Computed values

In the lab, Zr2Si (I4/mcm) shows a volume of 19.29 Å³/atom (diffraction). When Zr2Si [P4/nmm] is calculated with r²SCAN, the volume is 19.6 Å³ per atom.

We ran r²SCAN on KSbSeTe [R3m] (remark: doubtful) and found that its hole mass (harmonic mean over directions) is 1.122 m_e.